crystal  space group  system  theory  remark  result  expt.
TiGaO3  R3c  -  optB88-vdW  -  net magnetization 0.2 μB per atom  -
MgO$_{3}$Zr  R-3, #148  (11-20) facet, 5.3 Å thick film  OFR2  -  calculated E$_{g}$ 4.1 eV  -
MgTi  P4/nmm, #129  -  EAM (force field)  doubtful: it relaxed to a cell whose proportions differ from the given one's by over 8%  volume per atom 20 A^3/atom  -
Ni$_{3}$Si$_{8}$Ti  R-3m, #166  Co atom occupying a Ni lattice site (Co$_{Ni}$) (site 2 of 2), on 1 of 12 sublattice sites  optB88-vdW  -  near-Fermi-level density of states (DOS, window half-width ≈ 0.4 eV) 0.381 states/eV per atom  -
Al$_{3}$Au$_{2}$Y  P6/mmm, #191  neutral Al monovacancy (V$_{Al}$), 54-atom host supercell  r²SCAN  -  near-Fermi-level density of states (DOS, window half-width ≈ 0.4 eV) 0.280 states/eV per atom  -
HfS$_{4}$Se$_{8}$Sn$_{2}$Zr$_{3}$  Cm, #8  -  rev-vdW-DF2  doubtful: the gap is so narrow that the bands may be inverted  directionally averaged hole effective mass (harmonic mean) 0.268 mₑ  -
Ga$_{5}$IrZr$_{3}$  P-62m, #189  (10-10) facet, 11.5 Å thick film  HSE  doubtful: it includes the strain energy of another functional's geometry  surface energy 1.5 J m⁻²  -
CaInB2O6  R-3  Zn substituting for In, 1 in 4  r²SCAN  -  cell parameter a 4.885 Å; c lattice constant 16.49 Å; mean distance between the dopant and its 6 nearest neighbours 2.062 Å; relative change in mean atomic volume -1.529 %  -
YNiGe2  Cmcm  (001) surface, 6.2 Å film  LDA  -  E$_{vac}$ − E$_{F}$ 4.3 eV  -
YScAu2Ge2  P3m1  -  HSE  -  calculated E$_{g}$ 0.0 eV  -
Cu$_{4}$Se$_{5}$Si$_{2}$Te  P1, #1  -  GGA-PBEsol  -  alloy formation enthalpy from the Cc parent compounds Cu$_{2}$SiSe$_{3}$ and Cu$_{2}$SiTe$_{3}$ 14.06 meV per atom  -
B$_{2}$Ir$_{2}$LaN  I4/mmm, #139  Pb atom occupying an Ir lattice site (Pb$_{Ir}$), on 1 of 10 sublattice sites  r2SCAN+SOC  -  substitution energy 4.4 eV  -
Cd$_{4}$HgS$_{2}$Se$_{3}$  R3m, #160  (11-20) facet, 8.5 Å thick film  TASK  -  valence band maximum below the vacuum level 6.0 eV  -
InSbSe$_{3}$  Cmc2$_{1}$, #36  atomically thin sheet, 1L  r2SCAN+D3(BJ)  -  directionally averaged hole effective mass (harmonic mean) 0.334 mₑ  -
ordered Sr$_{0.5}$Ca$_{0.5}$I$_{2}$  P2/m, #10  Br atom occupying an I lattice site (Br$_{I}$) (next to 1 Ca and 2 Sr), on 1 of 16 sublattice sites  HSE06+D3(BJ)  -  substitution energy -0.4 eV  -
AlNaPo$_{2}$  I4/mcm, #140  -  PET-MAD-S 1.6+D3(BJ) (machine-learned potential)  -  volume per atom 31 A^3/atom  -
Ag$_{6}$In$_{4}$Sr  P3, #143  Ge atom occupying an In lattice site (Ge$_{In}$) (11-fold site), on 1 of 12 sublattice sites  GGA-PBEsol  -  near-Fermi-level density of states (DOS, window half-width ≈ 0.4 eV) 0.373 states/eV per atom  -
Pd  R-3m, #166  (0001) facet, 13.6 Å thick film  HSE  -  near-Fermi-level density of states (DOS, window half-width ≈ 0.2 eV) 1.491 states/eV per atom  -
In$_{2}$S$_{3}$  Cc, #9  -  GGA-PBEsol  -  median of the optical transition energies 5.243 eV  -
CaY3  P-6m2  (11-20) surface, 3.6 Å film  GGA-PBEsol  -  calculated E$_{g}$ 0.0 eV  -
Ge$_{2}$PtTi$_{6}$  P-62m, #189  -  GAM  -  near-Fermi-level density of states (DOS, window half-width ≈ 0.2 eV) 0.877 states/eV per atom  -
AuSSe$_{2}$SrY  Pm, #6  -  HSE  -  average distance from Se to its 5 nearest neighbors 2.942 Å; average distance from S to its 5 nearest neighbors 2.834 Å  -
BaCo$_{2}$Ga$_{5}$  Immm, #71  -  r²SCAN  -  cell parameter a 4.084 Å; lattice constant b 6.881 Å; c lattice constant 10.60 Å; crystal density 6.730 g/cc; average nearest-neighbor distance 2.481 Å; shortest interatomic distance d$_{min}$ 2.253 Å  -
CdTe  -  -  bond-order (force field)  -  volume per atom 34 A^3/atom  volume 34.01 Å³/atom (diffraction)
AlMo$_{6}$Pt  P-4m2, #115  neutral antisite Mo on the Pt sublattice (Mo$_{Pt}$), 32-atom host supercell  HSEsol  -  near-Fermi-level density of states (DOS, window half-width ≈ 0.4 eV) 0.546 states/eV per atom  -
Sr2SnO4  P42/ncm  Mg substituting for Sr, 1 in 8  GGA-PBEsol  -  cell parameter a 5.740 Å; c lattice constant 12.28 Å; mean distance between the dopant and its 7 nearest neighbours 2.506 Å; relative change in mean atomic volume -2.320 %  -
Mg2PbSnS4  P2/m  neutral Sn interstitial, 32-atom cell, from the pure elements  r²SCAN  -  formation enthalpy 3.1 eV  -
hexagonal CdSe  -  (10-10) facet, 3.7 Å thick film  r²SCAN  -  valence band maximum below the vacuum level 5.8 eV  CdSe (P63mc): ionisation energy 6.62 eV (photoemission)
HgZn4S3Te2  Cm  (010) surface, 8.1 Å film  HSE  -  calculated E$_{g}$ 2.6 eV  -
Al$_{3}$B$_{2}$GaP$_{6}$  C2, #5  Ge atom occupying a P lattice site (Ge$_{P}$) (next to 2 Al and 2 B), on 1 of 18 sublattice sites  GGA-PBEsol  -  substitution energy 1.6 eV  -
O$_{6}$Ta$_{2}$Zn  P4$_{2}$/mnm, #136  (001) facet, 9.2 Å thick film  HSE  -  surface energy 1.8 J m⁻²  -
CaGaRh$_{2}$Si  P4/nmm, #129  (100) facet, 6.2 Å thick film  GGA-PBEsol  -  near-Fermi-level density of states (DOS, window half-width ≈ 0.2 eV) 0.441 states/eV per atom  -